DFT results

Compound & Symmetry & System & measured & Method & Remark & Result \\
\hline
B2 CoTi & - & - & - & DFT (PBE) & - & DOS near E$_F$ (about ±0.2 eV) 0.904 states/eV per atom; average electron speed at the Fermi level 3.395 10⁵ m/s; electron spin polarization in an energy window around E$_F$ 41.93 %; maximum spin magnetic moment on a single atom 0.948 Bohr magnetons; polarization-averaged intraband plasma energy 4.947 eV; mean ρ$_0$ × λ over crystal directions 8.219 10⁻¹⁶ Ω m² \\
monoclinic ordered Ge$_{0.4}$Si$_{0.6}$ & C2/m, no. 12 & - & - & GFN1-xTB (tight binding) & without LO-TO splitting & highest phonon wavenumber at q = 0 (without LO–TO splitting) 435 cm-1 \\
Ti2TaCo3 & Cm & -0.8% uniaxial strain along [001] & - & DFT (r2SCAN) & - & maximum distance from Co to its first-shell neighbors 2.944 Å; average lateral strain 0.335 % \\
Sr2ZrNbO6 & P4/mmm & - & - & DFT (PBEsol) & - & volume 13.5 Å3/atom \\
Sn2GeSi & Pmm2 & - & - & DFT (PBEsol) & - & volume 27.6 Å3/atom \\
tetragonal In$_2$BPAs$_2$ & I-4m2, no. 119 & - & - & DFT (PBE) & - & volume 22.8 Å3/atom \\
orthorhombic SnSi$_2$Ge$_3$ & Imm2, no. 44 & (001)-plane biaxial strain: +2.4% & - & DFT (PBE) & - & volume 25.1 Å3/atom \\
Pb6Se5Te & P-6m2 & - & - & DFT (r2SCAN) & - & directionally averaged hole effective mass (harmonic mean) 0.324 m0 \\
orthorhombic ordered Ga$_{0.5}$Al$_{0.5}$P$_{0.5}$Sb$_{0.5}$ & I2$_1$2$_1$2$_1$, no. 24 & under +5.4% shear between [100] and [001] & - & DFT (PBE) & - & directionally averaged hole effective mass (harmonic mean) 0.144 m0; E$_{strain}$ 10.37 meV atom⁻¹; shear stress 2.441 GPa \\
orthorhombic ordered AgCl$_{0.6}$I$_{0.4}$ & Immm, no. 71 & (001)-plane biaxial strain: +2% & - & HSE06@PBE & - & computed E$_{gap}$ 1.82 eV \\
GeBiSbS$_4$ & - & ultrathin sheet, ε$_{biax}$ = +1% in plane & - & DFT-LDA & - & E$_{strain}$ 1.674 meV atom⁻¹; mean normal membrane stress (tension positive) 1.428 N/m \\
cubic NaMoCs$_2$F$_6$ & Fm-3m, no. 225 & (111)-plane biaxial strain: -1.2% & - & DFT (PBE) & - & a-axis length 8.954 Å; calculated density 4.616 g/cm3; average nearest-neighbor distance 2.326 Å; min. Mo–1NN distance 2.081 Å; maximum distance from Mo to its first-shell neighbors 2.081 Å; out-of-plane strain normal to (111) 0.876 % \\
tetragonal Zr$_2$LaKO$_6$ & I-42m, no. 121 & pressure: 4.5 GPa & - & DFT-LDA & - & volume 13.0 Å3/atom \\
hexagonal close-packed Mo & - & - & Mo (Im-3m): volume = 15.58 Å³/atom (diffraction) & DFT (PBEsol) & - & volume 15.6 Å3/atom \\
beta-quartz GeO$_2$ & P6$_2$22, no. 180 & pressure: 4 GPa & - & DFT (PBE) & doubtful & directionally averaged hole effective mass (harmonic mean) 3.536 m0 \\
B1 CrN & - & - & ordered moment = 2.4 μB (for Cr, in the orthorhombic phase below the Néel point, by neutron diffraction) & DFT (PBE) & not the ground state & DOS near E$_F$ (about ±0.2 eV) 1.105 states/eV per atom; average electron speed at the Fermi level 2.156 10⁵ m/s; electron spin polarization in an energy window around E$_F$ 73.29 %; maximum spin magnetic moment on a single atom 2.515 Bohr magnetons \\
KCl & Fm-3m & at 3 GPa & - & r²SCAN+D3(BJ) & - & directionally averaged hole effective mass (harmonic mean) 1.441 m0 \\
In5GaP6 & Pm & - & - & PET-OMat-S (machine-learned potential) & - & formation energy from the elements -0.25 eV/atom \\
W6RhPt & P4/mmm & - & - & BLYP & - & DOS near E$_F$ (about ±0.2 eV) 0.962 states/eV per atom \\
monoclinic NiCo$_3$Si$_8$ & C2/m, no. 12 & -3.6% [001] uniaxial strain, lateral dimensions fixed & - & GFN1-xTB (tight binding) & - & E$_{strain}$ 12.63 meV atom⁻¹; uniaxial stress (tension positive) -8.777 GPa \\
Sn3Si2GeO12 & P2 & at 10 GPa & - & DFT (r2SCAN) & - & electron band mass 0.34 m0 \\
Na2TaNbO6 & Amm2 & - & - & MACE-MPA-0 (machine-learned potential) & - & volume 12.9 Å3/atom \\
tetragonal ordered Hf$_{0.5}$Zr$_{0.25}$Ti$_{0.25}$O$_2$ & I-42m, no. 121 & -1% [110] uniaxial strain & - & PET-OMAD-S (machine-learned potential) & - & volume 10.8 Å3/atom \\
β-Y$_2$Si$_2$O$_7$ & - & - & - & DFT (PBEsol) & - & θ$_D$^el 544.5 K \\
chalcopyrite InAgSe$_2$ & - & - & formation enthalpy = -241.8 kJ/mol & PBE+D3 & - & formation energy from the elements -0.44 eV/atom \\
monoclinic BaCsSb$_4$ & Pm, no. 6 & (100)-plane biaxial strain: +1% & - & revPBE+D3(BJ) & - & DOS near E$_F$ (about ±0.2 eV) 0.292 states/eV per atom; E$_{strain}$ 0.856 meV atom⁻¹; mean in-plane stress (negative in compression) 0.326 GPa \\
orthorhombic MnCdLi$_2$F$_7$ & Imma, no. 74 & - & - & PBE+U & - & magnetic moment per atom 0.36 μB per atom \\
cubic perovskite SnSrO$_3$ & - & pressure: 10 GPa & SnSrO3 (Pnma) at ambient pressure: volume = 13.13 Å³/atom (diffraction) & DFT (PBEsol) & - & volume 12.6 Å3/atom \\
rutile SnO$_2$ & - & - & volume = 11.91 Å³/atom (diffraction) & DFT (PBE) & - & volume 13.0 Å3/atom \\
monoclinic TaZrSi$_2$ & P2$_1$/m, no. 11 & - & - & PET-MAD-S 1.6 (machine-learned potential) & - & volume 16.2 Å3/atom \\
monoclinic Mn$_3$CrO$_8$ & C2/m, no. 12 & - & - & DFT (PBE) & - & DOS near E$_F$ (about ±0.4 eV) 0.291 states/eV per atom; electron spin polarization in an energy window around E$_F$ -44.31 %; maximum spin magnetic moment on a single atom 2.528 Bohr magnetons \\
monoclinic Y$_2$GeSiO$_7$ & Cm, no. 8 & - & - & DFT (PBEsol) & - & min. O–1NN distance 1.640 Å; maximum distance from O to its first-shell neighbors 1.756 Å \\